DFT results

HSE06 predicts that a 2D slab of InGaSeTe has a calculated bandgap of 2.60 eV.

PBEsol predicts that AlCNi$_{3}$ (Pm$\bar{3}$m) (uniaxial strain ε = +4.5% along [110]) has a density of states N(E) averaged over approximately E$_{F}$ ± 0.2 eV of 0.429 states/eV per atom, an elastic strain energy of 10.36 meV/atom and a uniaxial stress (tension positive) of 7.235 GPa.

PBE gives Al$_{2}$GaInS$_{5}$O (P1, No. 1) ((001) biaxial strain, ε = +3%) a calculated minimum vertical band gap of 1.081 eV.

PBE gives Hf$_{4}$CP$_{3}$ (Pmmm) a V/N of 16.6 Å³/atom.

PBEsol predicts that YScGa$_{4}$N$_{6}$ (Cm) ((100)-plane biaxial strain: +0.8%) has a calculated bandgap of 2.58 eV.

rSCAN gives Ti2N2O (Cmc21) (-1% biaxial strain in the (100) plane) an elastic strain energy of 1.120 meV/atom and a direction-averaged in-plane stress σ$_{ip}$ (positive for tension) of -0.938 GPa.

PBE gives InPS$_{4}$ (I$\bar{4}$) (uniaxial strain ε = +2% along [100]) a static dielectric constant of 9.0.

PBEsol predicts that Mg2CdZn2Se5 (R3m) has a hole effective mass (harmonic mean over directions) of 0.363 m₀.

PBEsol gives titanium monosilicide (Cmmm) (7.5 GPa) (remark: without LO-TO splitting) an ω$_{max}$(Γ) of 394 cm-1.

PBEsol gives titanium nitride (Fm$\bar{3}$m) (lattice fixed to that of ZrN) a c$_{44}$ of 128.5 GPa, a ν$_{H}$ of 0.129, an isotropic aggregate V$_{P}$ of 6.847 km s⁻¹, a transverse sound velocity v$_{t}$ of the polycrystalline aggregate of 4.467 km s⁻¹ and an elastic Debye temperature θ$_{D}$ of 640.6 K. In the lab, unstrained TiN (B1, Fm-3m) shows a Debye temperature of 636 K (calorimetric, computed per mole of metal atoms only, low-temperature specific heat). In the lab, unstrained TiN (cubic, Fm-3m) shows a Poisson's ratio of 0.19.

rev-vdW-DF2 predicts that CdSiSb2 (R3m) has a density of states N(E) averaged over approximately E$_{F}$ ± 0.2 eV of 0.350 states/eV per atom and a ⟨v$_{F}$⟩ of 4.308 10⁵ m/s.

r2SCAN predicts that CoAg (Pm-3m) (remark: doubtful: it includes the strain energy of another functional's geometry) has an E − E(Cmmm) of 150.8 meV/atom.

r2SCAN predicts that HfTi5N6 (P-1) (+2.4% biaxial strain in the (100) plane) has a largest Hf–ligand distance in the first coordination shell of 2.219 Å and a strain along the (100) plane normal of -1.120 %.

SevenNet-0 (machine-learned potential) gives Na$_{2}$AgCuO$_{4}$ (Amm2) ((100)-plane biaxial strain: +1%) a V/N of 15.2 Å³/atom.

PBE predicts that erniggliite (Tl$_{2}$As$_{2}$SnS$_{6}$) (uniaxial strain ε = +0.5% along [0001]) has an effective mass of electrons of 0.52 m₀.

PBE gives SrPbHf$_{2}$O$_{6}$ (Pmm2) (+3% biaxial strain in (001), no Poisson relaxation) a calculated bandgap of 3.01 eV.

TPSS gives HFeSe2 (Cmcm) a calculated bandgap of 0.00 eV.

PBEsol predicts that cubic potassium zinc fluoride (uniaxial strain ε = -2% along [001]) has a V/N of 13.2 Å³/atom. When unstrained KZnF3 (Pm-3m) is measured, the volume is 13.29 Å³/atom (diffraction).

PET-OMat-S (machine-learned potential) predicts that Ge2Bi2Te5 (Cm) has a V/N of 34.2 Å³/atom.

PBE0 predicts that Cs$_{2}$MnS$_{2}$ (Ibam) (remark: not the ground state) has a largest local spin magnetic moment μ$_{spin}$ of 4.317 μB.

r2SCAN gives Mn$_{2}$TlP$_{3}$ (P$\bar{6}$m2) (9 GPa) a net magnetization of 0.61 Bohr magnetons per atom.

HSE06 gives GeSb$_{2}$S$_{2}$Te$_{2}$ (R3m) (lattice fixed to that of SnSb$_{2}$S$_{2}$Te$_{2}$) (remark: doubtful: the step to a band edge, which was taken from another method's bands, may not hold here) a calculated bandgap of 0.21 eV.

LDA gives α-WB (I41/amd) (-2% biaxial strain in the (001) plane) a cell parameter a of 3.039 Å, a unit cell dimension c of 17.09 Å, a density of 16.39 g/cm³, a nearest-neighbor distance averaged over all atoms of 2.052 Å, a d$_{min}$(B–first shell) of 1.842 Å and a largest B–ligand distance in the first coordination shell of 1.842 Å. As measured, unstrained WB (I41/amd) has a density of 15.2 g/cm³ (298 K). As measured, unstrained WB (tetragonal, I41/amd) has a = 3.1, c = 17 Å.

LDA gives PtCo$_{3}$Ge$_{2}$Si$_{2}$ (Pm) (remark: doubtful: the average over energy may be far from the value at the Fermi level itself, and can even change the other way) a density of states N(E) averaged over approximately E$_{F}$ ± 0.2 eV of 0.412 states/eV per atom.

PBEsol predicts that Mn3GaN (Pm-3m) has a V/N of 10.3 Å³/atom. When it is measured, the volume is 11.85 Å³/atom (diffraction).

PBE predicts that M'-YTaO4 (P2/c) (at 5 GPa) (remark: doubtful) has an effective mass of electrons of 1.75 m₀.

rev-vdW-DF2 predicts that Sn$_{2}$SeTe$_{3}$ (P3m1) has a V/N of 30.6 Å³/atom.

SevenNet-l3i5 (machine-learned potential) predicts that O'3-sodium nickel oxide ((001)-plane biaxial strain: -3.6%) has a V/N of 9.7 Å³/atom. In the lab, unstrained NaNiO2 (C2/m) shows a volume of 9.98 Å³/atom (diffraction).

PET-OMat-S (machine-learned potential) predicts that WGeO$_{4}$ (P2$_{1}$3) has a V/N of 19.1 Å³/atom.

PBEsol predicts that InAl$_{2}$ (P$\bar{3}$m1) (remark: without LO-TO splitting) has an ω$_{max}$(Γ) of 266 cm-1.

PBE gives BaZnCd$_{2}$O$_{4}$ (P4/mmm) a V/N of 16.0 Å³/atom.

PBE gives TaMoTe4 (P-6m2) a density of states N(E) averaged over approximately E$_{F}$ ± 0.2 eV of 0.539 states/eV per atom.